Calculated properties

PET-MAD, harmonic (on a structure that the potential relaxed and DFT didn't) run on orthorhombic potassium tetrafluoroscandate (KScF4) (Cmcm) finished: lowest zone-center optical phonon frequency (MLIP, imaginary shown as negative) = -13 1/cm, ω_max(Γ) (MLIP, no LO-TO splitting) = 576 1/cm, lowest vibrational wavenumber among modes that double the unit cell (machine-learned force field, negative when imaginary) = -33 1/cm, frequency of the most unstable phonon mode with a machine-learned interatomic potential (negative, or 0 if all modes are stable) = -33 1/cm, upper limit of the phonon spectrum predicted by an ML potential = 626 1/cm
r2SCAN+U run on NaCrVF6 (P312) (remark: the magnetic order is undecided) finished: maximum local moment m_max = 2.45 μ_B, saturation magnetic polarisation J_s = 0.61 T, energy of the lowest non-ferromagnetic order relative to the ferromagnetic state = -0.1 meV per magnetic atom
r2SCAN+U run on orthorhombic potassium ferrite (KFeO2) (Ama2) finished: maximum local moment m_max = 3.65 μ_B, saturation magnetic polarisation J_s = 0.00 T, energy of the lowest non-ferromagnetic order relative to the ferromagnetic state = -357 meV per magnetic atom [measured: KFeO2 (Pbca): ordered moment = 3.91 μB (for Fe)]
DFT (r2SCAN) run on orthorhombic TaVCoB5 (Cmcm) finished: formation enthalpy = -0.6 eV atom⁻¹
DFT (r2SCAN) run on tetragonal barium titanate (P4mm) finished: formation enthalpy = -3.4 eV atom⁻¹ [measured: formation enthalpy = -3.4405 eV/atom (298 K)]
r2SCAN+rVV10 run on orthorhombic GaAlTe3 (Pcca) finished: atomic volume = 33 A^3/atom
PBEsol+U+V (U and V by linear response) run on Co2VO4 (I41/amd), element: V finished: largest magnetic moment on any atom calculated with PBEsol+U+V = 2.61 μ_B
r2SCAN+rVV10 run on K2ZnTe2 (Ibam) finished: magnetic moment per atom = 0.0 μB per atom
r2SCAN+U+rVV10 run on monoclinic V2BrCl7 (Pm) finished: atomic volume = 24 A^3/atom
hybrid DFT (HSE06) run on orthorhombic CuMn2Cr2O8 (Imm2) finished: E_g^HSE06 = 1.91 eV
DFT-PBE run on rhombohedral InAlF6 (R-3) finished: density = 3.87 g/cm^3, cohesive energy = 4.59 eV atom⁻¹
DFT (r2SCAN) run on trigonal MnNiSb2 (P-3m1) finished: atomic volume = 19 A^3/atom
DFT-PBE run on rhombohedral Fe2Cr3S6 (R-3) finished: density = 4.48 g/cm^3, E_compound − E_competing phases = 76 meV atom⁻¹, cohesive energy = 4.25 eV atom⁻¹, D(E_F) = 0.37 per eV per atom
r2SCAN+rVV10 run on monoclinic RbCr3As3 (P21/m), ISPIN = 1 finished: atomic volume = 22 A^3/atom
DFT (r2SCAN) run on Ce2W9O27 (Pmmm) finished: calculated band gap E_g = 0.0 eV
DFT-PBE run on rhombohedral CrV2N3 (R-3m) finished: maximum local moment m_max = 0.92 μ_B, saturation magnetic polarisation J_s = 0.00 T, spin polarization ratio at the Fermi energy (absolute value) = 0.0 %, energy of the lowest non-ferromagnetic order relative to the ferromagnetic state = -30 meV per magnetic atom